When Fe1 Lu4 Mg3 (P4/mmm, No. 123) is calculated with DFT (PBEsol) (remark: without LO-TO splitting), the highest optical phonon frequency at Γ is 226 cm⁻¹.
When N4 Sc1 Ti3 (P6$_{3}$/mmc, No. 194) is calculated with DFT (PBEsol) (remark: without LO-TO splitting), the highest optical phonon frequency at Γ is 635 cm⁻¹.
When Mn3Sn2Se2 (R-3m) is calculated with SCAN (remark: doubtful: it relaxed to a cell whose proportions differ from the given one's by over 8%), the volume is 20 Å3/atom.
We ran r2SCAN meta-GGA on Fe1 Ni2 Pt3 (P$\bar{1}$, No. 2) (P$\bar{1}$-ordered) and found that its calculated density is 15.55 g/cc, its mean nearest-neighbor separation is 2.557 angstrom, its unit cell dimension a is 5.406 angstrom, its cell length b is 5.921 angstrom and its unit-cell edge length c is 5.970 angstrom.
When C$_{14}$H$_{8}$Fe$_{2}$N$_{6}$O$_{4}$S$_{4}$ (P$\bar{1}$, No. 2) (pressure: 2 GPa) is calculated with DFT-LDA, the net magnetic moment μ is 0.1 μB/atom.
We ran HSE06 hybrid DFT on ordered Cd$_{0.6}$Zn$_{0.4}$Se (Imm2, No. 44) and found that its calculated minimum vertical band gap is 1.777 eV. In experiments on Cd0.6Zn0.4Se (alloy, hexagonal wurtzite, P63mc), the band gap is 2.2 eV (film, 300 K, optical transmission).
When O5 Pd1 Ra1 Sr2 (Immm, No. 71) (+1.6% uniaxial strain parallel to [010]) is calculated with DFT (PBEsol), the DOS near E$_{F}$ (about ±0.2 eV) is 0.406 states/eV per atom, the strain energy per atom is 1.832 meV per atom and the stress along the uniaxial loading direction (positive for tension) is 2.569 GPa.
When Al2 La1 Li1 Pt2 (P$\bar{3}$m1, No. 164) is calculated with HSE06 hybrid DFT, the formation energy is -1.1 eV/atom.
We ran DFT (PBEsol) on ordered ZnSn$_{0.5}$Si$_{0.5}$P$_{2}$ (I$\bar{4}$, No. 82) and found that its lowest optical-branch frequency at the BZ center (negative for an imaginary mode) is 89.48 cm⁻¹.
When ordered Sr$_{0.5}$Ca$_{0.5}$S$_{2}$ (C2/m, No. 12) is calculated with HSE06 hybrid DFT, the calculated minimum vertical band gap is 1.463 eV.
We ran DFT (PBEsol) on InSb (Cmcm) (-0.5% biaxial strain in the (010) plane) and found that its calculated E$_{g}$ is 0.0 eV. Experiment gives unstrained InSb (zincblende, F-43m) a band gap of 0.17 eV (300 K).
We ran AM05 on Bi1 Na1 O6 Ti2 (P4mm, No. 99) (remark: doubtful: it relaxed to a cell whose proportions differ from the given one's by over 8%) and found that its calculated E$_{g}$ is 2.3 eV. In the lab, Na0.5Bi0.5TiO3 (alloy, R3c) shows an optical gap of 3.03 eV (ceramic, UV-visible).
When C$_{6}$H$_{8}$N$_{3}$O$_{5}$Re (P$\bar{1}$, No. 2) is calculated with optB88-vdW (remark: doubtful: it includes the strain energy of another functional's geometry), the formation energy is -0.6 eV/atom.
When Ta3Au3Zn3Al2Ga (P-1) is calculated with PET-OMat-S (machine-learned potential), the lowest optical-branch frequency at the BZ center (negative for an imaginary mode) is 49.39 cm⁻¹.
When AgCdAlTe3 (Cm) (+1.6% biaxial strain in the (001) plane, other dimensions held) is calculated with DFT (PBEsol) (remark: doubtful), the hole eff. mass (directional harmonic avg.) is 0.148 m₀.
When Al1 As3 Ga4 N2 (Imm2, No. 44) is calculated with GW (G₀W₀@HSE06), the calculated minimum vertical band gap is 1.423 eV.
We ran r²SCAN+rVV10 on Sn2BiNbO6 (R3) (+1.5% uniaxial strain along [11-20]) and found that its hole eff. mass (directional harmonic avg.) is 0.606 m₀, its strain energy per atom is 1.346 meV per atom and its stress along the uniaxial loading direction (positive for tension) is 1.708 GPa.
We ran DFT (PBEsol) on CaCuO2 (Cmmm) (-1.5% biaxial strain in the (010) plane) and found that its volume is 11 Å3/atom.
We ran HSE06+D3 on Cl3 I1 (P$\bar{1}$, No. 2) and found that its calculated minimum vertical band gap is 2.997 eV and its hole eff. mass (directional harmonic avg.) is 2.252 m₀.
When Nb1 O4 Sc1 (I4$_{1}$/amd, No. 141) is calculated with SevenNet-l3i5+D3(BJ) (machine-learned potential), the formation energy is -2.9 eV/atom.
When Au2 Co2 In3 Sn1 (Pmm2, No. 25) is calculated with PET-OMat-S (machine-learned potential), the formation energy is 0.0 eV/atom.
When HfZrCoSi2 (I-4m2) is calculated with PBEsol+DMFT, the calculated E$_{g}$ is 0.0 eV.
We ran MACE-MPA-0+D3(BJ) (machine-learned potential) on Hg2Be4S3Se3 (P3m1) and found that its single-crystal elastic constant C44 is 29.30 GPa, its Poisson's ratio (Voigt–Reuss–Hill average) is 0.312, its polycrystalline longitudinal elastic wave velocity v$_{l}$ is 4.707 km/s, its polycrystalline transverse sound velocity is 2.461 km/s and its θ$_{D}$^el is 307.1 K.
We ran r2SCAN meta-GGA on Al1 Cu1 V1 (P4/nmm, No. 129) (-1.5% equibiaxial strain in (100), other strain components zero) (remark: doubtful) and found that its strain energy per atom is 6.951 meV per atom.
When ordered Na$_{0.5}$Li$_{0.5}$SnCl$_{3}$ (R3, No. 146) is calculated with DFT (PBEsol), the θ$_{D}$^el is 143.3 K.
We ran rev-vdW-DF2 on Al3 Ir2 Pt1 (P4/mmm, No. 123) and found that its single-crystal elastic constant C33 is 254.5 GPa, its single-crystal elastic constant C44 is 99.14 GPa, its Poisson's ratio (Voigt–Reuss–Hill average) is 0.318, its polycrystalline longitudinal elastic wave velocity v$_{l}$ is 5.093 km/s, its polycrystalline transverse sound velocity is 2.634 km/s and its θ$_{D}$^el is 364.4 K.
We ran r2SCAN meta-GGA on Al1 Co1 O6 Sc2 (R3, No. 146) and found that its calculated density is 4.610 g/cc, its mean nearest-neighbor separation is 1.928 angstrom, its unit cell dimension a is 5.082 angstrom, its unit-cell edge length c is 13.13 angstrom and its mean distance between the cobalt site and the 6 closest atoms is 1.934 angstrom.
When pyrite-type PtN$_{2}$ (+1.6% equibiaxial strain in (001), other strain components zero) is calculated with HISS, the calculated E$_{g}$ is 3.0 eV.
When As1 Au1 O2 Zr4 (P$\bar{6}$m2, No. 187) is calculated with MACE-MPA-0 (machine-learned potential) (remark: without LO-TO splitting), the highest optical phonon frequency at Γ is 340 cm⁻¹.
When Mn2Pt2Ni5 (C2/m) is calculated with DFT (PBEsol), the volume is 12 Å3/atom.
We ran PET-OMat-S (machine-learned potential) on Mo2 Ni1 W1 (R$\bar{3}$m, No. 166) and found that its single-crystal elastic constant C11 is 205.9 GPa, its single-crystal elastic constant C12 is 361.1 GPa, its single-crystal elastic constant C13 is 129.3 GPa, its single-crystal elastic constant C33 is 389.0 GPa and its single-crystal elastic constant C44 is -60.73 GPa.
When Ag1 Co3 Cu4 (Cm, No. 8) is calculated with EAM (force field), the volume is 12 Å3/atom.